HSE06 run on trigonal Bi2Sr2Ba (P-3m1, #164) finished: calculated Eg = 1.34 eV
r2SCAN+D4 run on Au6SeS3 (P1) finished: calculated Eg = 1.90 eV
HSE06 run on tetragonal BiBa2At (I41/amd, #141) finished: calculated Eg = 0.97 eV
HSE06 run on Li2(IO3)2(O2) (P1) finished: calculated Eg = 3.88 eV
HSE06 run on tetragonal InCsO2 (P4/nmm, #129) finished: calculated Eg = 2.27 eV
HSE06 run on cubic OsSr2H6 (Fm-3m, #225) finished: calculated Eg = 3.68 eV
HSE06 run on monoclinic ScCu5S4 (Pm, #6) finished: calculated Eg = 1.54 eV
r²SCAN run on LiNi2CuB2 (P21) finished: calculated Eg = 0.00 eV
HSE06 run on MnFeSe2 (R3m) finished: calculated Eg = 2.70 eV
r2SCANh run on tetragonal CaBa2Ge2O7 (P-421m, #113) finished: calculated Eg = 5.03 eV
HSE06 run on tetragonal LaKO2 (I41/amd, #141) finished: calculated Eg = 4.72 eV
r²SCAN run on monoclinic CoBaS2 (P21/m, #11) finished: calculated Eg = 0.58 eV
r²SCAN run on monoclinic LiCl·6H2O (C2, #5) finished: calculated Eg = 4.25 eV
HSE06 run on orthorhombic NaCN (Imm2, #44) finished: calculated Eg = 7.10 eV
HSE06 run on monoclinic TeO2 (P21/c, #14) finished: calculated Eg = 3.34 eV [measured: TeO2 (amorphous): optical gap 3.79 eV (bulk glass)]
PBE run on orthorhombic BiGd2O3Cl3 (Pmmn, #59) finished: calculated Eg = 3.13 eV
r²SCAN run on Lu2NbO5(OH) (P1) finished: calculated Eg = 4.11 eV
HSE06 run on rhombohedral LaNa3Br6 (R3, #146) finished: calculated Eg = 5.68 eV
r²SCAN run on monoclinic OsIrSbTe3 (P21, #4) finished: calculated Eg = 0.30 eV
r2SCAN+rVV10 run on Tl2PtS2 (Pbam) finished: calculated Eg = 0.09 eV
HSE06 run on monoclinic BaK2O2 (Cc, #9) finished: calculated Eg = 3.16 eV
r2SCAN+rVV10 run on Ga(NO2)(NO3)4 (C2) finished: calculated Eg = 2.20 eV
r2SCAN+U run on trirutile Fe2LiF6 (P42nm, #102) finished: calculated Eg = 0.95 eV
r²SCAN run on elpasolite YbNaRb2F6 finished: calculated Eg = 1.20 eV
r²SCAN run on orthorhombic Be2Co3P (P212121, #19) finished: calculated Eg = 0.00 eV
r2SCAN+rVV10 run on orthorhombic Bi3Al2Na3 (Cmcm, #63) finished: calculated Eg = 0.00 eV
HSE06 run on hexagonal Zn3ScP3 (P63/mmc, #194) finished: calculated Eg = 0.86 eV
HSE06 run on beta-AgI finished: calculated Eg = 2.53 eV [measured: band gap 2.8 eV]
GW (G0W0 from r2SCAN) run on orthorhombic BeCa2P2 (Ibam, #72), start: r²SCAN finished: calculated Eg = 1.90 eV
r2SCAN+rVV10 run on WSeCl3 (C2/m) finished: calculated Eg = 1.48 eV
HSEsol run on cubic Na3SbSe4 finished: calculated Eg = 1.99 eV
r²SCAN run on orthorhombic CuNi2Zr (Pmmn, #59) finished: calculated Eg = 0.00 eV